Calculations on Ba3Lu2O6 (space group R-3c) (start: r²SCAN) with G0W0 from r2SCAN yield a least direct gap by G0W0 from r2SCAN of 5.41 eV and an excess of the least direct gap over the band gap by G0W0 from r2SCAN of 0.00 eV.
Calculations on NaPS3 (space group P21) with G0W0 from r2SCAN yield a least direct gap by G0W0 from r2SCAN of 4.82 eV and an excess of the least direct gap over the band gap by G0W0 from r2SCAN of 0.19 eV.
With G0W0 from r2SCAN, we obtain for BaSrO2 (space group P4/nmm) a least direct gap by G0W0 from r2SCAN of 3.99 eV and an excess of the least direct gap over the band gap by G0W0 from r2SCAN of 0.01 eV.
With G0W0 from r2SCAN, we obtain for Au2SiS4 (space group C2/m) (start: r²SCAN) a least direct gap by G0W0 from r2SCAN of 1.75 eV and an excess of the least direct gap over the band gap by G0W0 from r2SCAN of 0.02 eV.
Calculations on Ne2MoS2 (space group P-3m1) with G0W0 from r2SCAN yield a least direct gap by G0W0 from r2SCAN of 2.34 eV and an excess of the least direct gap over the band gap by G0W0 from r2SCAN of 0.58 eV.
With G0W0 from r2SCAN, we obtain for zircon-type thorium orthogermanate (start: r²SCAN) a least direct gap by G0W0 from r2SCAN of 6.82 eV and an excess of the least direct gap over the band gap by G0W0 from r2SCAN of 0.15 eV.
With G0W0 from r2SCAN, we obtain for half-Heusler ZrRhBi (start: r²SCAN) a least direct gap by G0W0 from r2SCAN of 1.64 eV and an excess of the least direct gap over the band gap by G0W0 from r2SCAN of 0.22 eV.
Calculations on aluminum chloride oxide (AlOCl) (space group Pmmn) (start: r²SCAN) with G0W0 from r2SCAN yield a least direct gap by G0W0 from r2SCAN of 9.29 eV and an excess of the least direct gap over the band gap by G0W0 from r2SCAN of 0.13 eV.
Calculations on Na2TiS3 (space group C2/m) (start: r²SCAN) with G0W0 from r2SCAN yield a least direct gap by G0W0 from r2SCAN of 2.42 eV and an excess of the least direct gap over the band gap by G0W0 from r2SCAN of 0.22 eV.
With G0W0 from r2SCAN, we obtain for Cs2KAlAs2 (space group Ibam) (start: r²SCAN) a least direct gap by G0W0 from r2SCAN of 1.95 eV and an excess of the least direct gap over the band gap by G0W0 from r2SCAN of 0.00 eV.
With G0W0 from r2SCAN, we obtain for LuHfTaO6 (space group Cc) a least direct gap by G0W0 from r2SCAN of 5.93 eV and an excess of the least direct gap over the band gap by G0W0 from r2SCAN of 0.14 eV.
With G0W0 from r2SCAN, we obtain for Cd3AsI3 (space group Cm) (start: r²SCAN) a least direct gap by G0W0 from r2SCAN of 2.04 eV and an excess of the least direct gap over the band gap by G0W0 from r2SCAN of 0.03 eV.
Calculations on Tl2MgSnTe4 (space group I-42m) (start: r²SCAN) with G0W0 from r2SCAN yield a least direct gap by G0W0 from r2SCAN of 1.34 eV and an excess of the least direct gap over the band gap by G0W0 from r2SCAN of 0.04 eV.
Calculations on WZ indium monophosphide with G0W0 from r2SCAN yield a least direct gap by G0W0 from r2SCAN of 1.46 eV and an excess of the least direct gap over the band gap by G0W0 from r2SCAN of 0.00 eV. When InP (P63mc) is measured, the band gap is 1.42 eV (nanostructure, 300 K, photoluminescence).
With G0W0 from r2SCAN, we obtain for RbLuMg3Se5 (space group P63mc) (start: r²SCAN) a least direct gap by G0W0 from r2SCAN of 4.04 eV and an excess of the least direct gap over the band gap by G0W0 from r2SCAN of 0.00 eV.
Calculations on Rb2Ni3Se4 (space group Fmmm) with G0W0 from r2SCAN yield a least direct gap by G0W0 from r2SCAN of 1.43 eV and an excess of the least direct gap over the band gap by G0W0 from r2SCAN of 0.17 eV.
With G0W0 from r2SCAN, we obtain for Ca2BeN2 (space group I4/mmm) (start: r²SCAN) a least direct gap by G0W0 from r2SCAN of 2.48 eV and an excess of the least direct gap over the band gap by G0W0 from r2SCAN of 0.08 eV.
Calculations on LiBiTe2 (space group R-3m) (start: r²SCAN) with G0W0 from r2SCAN yield a least direct gap by G0W0 from r2SCAN of 1.57 eV and an excess of the least direct gap over the band gap by G0W0 from r2SCAN of 0.00 eV.
Calculations on lutetium orthoniobate (LuNbO4) (space group P2/c) with G0W0 from r2SCAN yield a least direct gap by G0W0 from r2SCAN of 5.66 eV and an excess of the least direct gap over the band gap by G0W0 from r2SCAN of 0.25 eV.
With G0W0 from r2SCAN, we obtain for lithium beryllium phosphate (LiBePO4) (space group Pc) a least direct gap by G0W0 from r2SCAN of 10.42 eV and an excess of the least direct gap over the band gap by G0W0 from r2SCAN of 0.17 eV.
Calculations on Mg2ZrBr6 (space group P3m1) (start: r²SCAN) with G0W0 from r2SCAN yield a least direct gap by G0W0 from r2SCAN of 1.89 eV and an excess of the least direct gap over the band gap by G0W0 from r2SCAN of 0.10 eV.
With G0W0 from r2SCAN, we obtain for K3As7 (space group R3m) (start: r²SCAN) a least direct gap by G0W0 from r2SCAN of 2.12 eV and an excess of the least direct gap over the band gap by G0W0 from r2SCAN of 0.24 eV.
Calculations on NaLiSr2F6 (space group Fm-3m) with G0W0 from r2SCAN yield a least direct gap by G0W0 from r2SCAN of 11.08 eV and an excess of the least direct gap over the band gap by G0W0 from r2SCAN of 0.00 eV.
Calculations on K2NaAlAs2 (space group Ibam) with G0W0 from r2SCAN yield a least direct gap by G0W0 from r2SCAN of 2.55 eV and an excess of the least direct gap over the band gap by G0W0 from r2SCAN of 0.23 eV.